Calculated properties

SnPtScLi (space group No. 216) by MACE-MPA-0 (machine-learned potential) => volume 17.2 Å³ per atom
cesium tungstate (Cs$_2$WO$_4$) (space group No. 121) by r2SCAN => volume 33.0 Å³ per atom
Sn$_2$La (space group No. 141) by HSE06 => volume 30.7 Å³ per atom
lanthanum arsenate (LaAsO$_4$) (space group No. 141) by r2SCAN => volume 15.0 Å³ per atom
Al$_2$In$_2$N$_3$As (space group No. 8) by PBEsol => volume 15.5 Å³ per atom
PbSrCs$_2$Cl$_6$ (space group No. 225) by LDA => volume 33.6 Å³ per atom
cubic SrF2 (space group Fm-3m), started as fluorite by PBEsol => volume 16.0 Å³ per atom [experiment: volume 16.26 Å³/atom (diffraction)]
Sn$_3$Pb$_3$Se$_2$Te$_4$ (space group No. 12), -1.5% (010) biaxial strain by r2SCAN => volume 31.3 Å³ per atom
BaCu2 (space group Fd-3m) by LDA => volume 19.1 Å³ per atom
Na4AuBr3 (space group Cmmm) by HSE06 => volume 27.3 Å³ per atom
Ge$_2$C$_3$ (space group No. 160) by PBEsol => volume 10.8 Å³ per atom
SnRhTi (space group No. 194) by r2SCAN+D3(BJ) => volume 16.5 Å³ per atom
W$_3$Nb$_2$V (space group No. 123) by PBEsol => volume 15.7 Å³ per atom
Pb5SSe3Te (space group I4mm), -1.5% uniaxial strain along [001] by HSE06 => volume 29.9 Å³ per atom
chalcopyrite silver aluminum telluride, at 8 GPa by PET-MAD-S 1.6+D3(BJ) (machine-learned potential) => volume 26.5 Å³ per atom [experiment: AgAlTe2 (I-42d) at ambient pressure: volume 29.31 Å³/atom (diffraction)]
strontium monogermanide (SrGe) (space group No. 11) by PBEsol => volume 27.9 Å³ per atom [experiment: SrGe (Cmcm): volume 28.46 Å³/atom (diffraction)]
In$_2$Cu$_3$Mg (space group No. 164) by MACE-MPA-0 (machine-learned potential) => volume 16.6 Å³ per atom
La$_2$C$_2$P$_4$ClF (space group No. 6) by r2SCAN+SOC => volume 22.1 Å³ per atom
PbSrBa$_2$S$_4$ (space group No. 10) by r2SCAN => volume 30.0 Å³ per atom
Si$_3$C (space group No. 31), -1% (100) biaxial strain by AM05 => volume 14.4 Å³ per atom
AgY$_2$NaSe$_4$ (space group No. 10), at 4 GPa by PBEsol => volume 22.3 Å³ per atom
AgCs$_2$Cl$_7$ (space group No. 139), uniaxial [001] strain of +2.4% by PBEsol => volume 30.3 Å³ per atom
VMg$_4$SbAs$_6$ (space group No. 8) by r2SCAN => volume 26.3 Å³ per atom
Zn$_3$Hg$_3$Se$_4$Te$_2$ (space group No. 8), at 1 GPa by PET-OMat-S+D3(BJ) (machine-learned potential) => volume 27.3 Å³ per atom